DFT results

tetragonal yttrium disilicide, +0.5% equibiaxial strain in (001) by HISS → V/N 19.0 Å³ per atom; vs measured: unstrained YSi2 (P6/mmm): volume 17.71 Å³/atom (diffraction)
Cu2Sn2As3Sb (C2) by r2SCAN → V/N 25.1 Å³ per atom
LaAlGe (I41md) by r2SCAN → V/N 23.6 Å³ per atom; vs measured: volume 23.23 Å³/atom (diffraction)
Bi2In2S5O (P1, triclinic), -2.25% equibiaxial strain in (010) by PBEsol → V/N 22.6 Å³ per atom
Cd3S2Se (Cmc21) by r²SCAN+SOC → V/N 26.5 Å³ per atom
BaAg2GaSn (Imm2, orthorhombic) by PBEsol → V/N 24.2 Å³ per atom
BeZn2CdSe4 (P-42m, tetragonal) by r²SCAN+D4 → V/N 22.4 Å³ per atom
I2Br (C2, monoclinic), ε_[010] = +2%, uniaxial by vdW-DF-C09 → V/N 36.6 Å³ per atom
Ti2TaSi3 (Pmmm, orthorhombic) by HSE12s → V/N 14.6 Å³ per atom
ReNi2 (Cmcm, orthorhombic) by CHGNet 0.3.0 (machine-learned potential) → V/N 12.1 Å³ per atom
Nb2W5 (R-3m, rhombohedral) by r2SCAN → V/N 16.4 Å³ per atom
ordered Ga0.25Al0.75N (P3m1, trigonal), under 10 GPa pressure by vdW-DF3-opt2 → V/N 10.3 Å³ per atom
Ba2WO5 (Pnma), +2.4% uniaxial strain along [100] by PBEsol → V/N 15.2 Å³ per atom
TiMo2Al2 (P4/mbm, tetragonal) by HSEsol+SOC → V/N 15.0 Å³ per atom
La4CSeS2 (P2/m) by PBEsol → V/N 24.4 Å³ per atom
fcc elemental silver, ε_[110] = -2%, uniaxial by LDA → V/N 15.9 Å³ per atom; vs measured: unstrained Ag (Fm-3m): volume 17.06 Å³/atom (diffraction)